DFT results

Q: What does PET-OMAD-S (machine-learned potential) give for NbB₄ [P6₃/mmc]?
A: The elastic constant C44 is 122.9 GPa, the Poisson's ratio (Hill average) is 0.239, the longitudinal speed of sound in a polycrystal is 9.004 km/s, the transverse speed of sound in a polycrystal is 5.271 km/s and the elastic Debye temperature is 848.6 K.

Q: What does r²SCAN give for RhNiCuSi [F-43m] (remark: doubtful: a missing or small moment may come from starting with too little spin, or none)?
A: The density of states within about 0.2 eV of the Fermi level is 0.520 states/eV per atom and the mean Fermi velocity is 4.646 10⁵ m/s.

Task: estimate the rVV10 result for Sn₂NiF₆ [P-3].
Answer: elastic Debye temperature 280.1 K

Q: What does rSCAN give for wurtzite boron phosphide (+2% uniaxial strain along [11-20])?
A: The calculated band gap is 0.98 eV.
Experimentally, unstrained BP (F-43m) has a band gap of 2.0 eV (300 K).

Task: estimate the r2SCAN+D3(BJ)-ATM result for AgCd2GaSe2S2 [Fmm2].
Answer: mean electron effective mass 0.13 electron masses

Q: What does GGA-PBEsol give for FeWB₄ [Immm] (remark: without LO-TO splitting)?
A: The highest zone-center phonon frequency is 873 cm⁻¹.

Q: What does r2SCAN+rVV10 give for Tl₂ICl [Amm2] (+1% biaxial strain in the (001) plane, other dimensions held) (remark: without LO-TO splitting)?
A: The highest zone-center phonon frequency is 109 cm⁻¹.

Task: estimate the SCAN result for IrNiGe4 [P4/mmm] (remark: doubtful: it includes the strain energy of another functional's geometry).
Answer: formation energy -0.29 eV per atom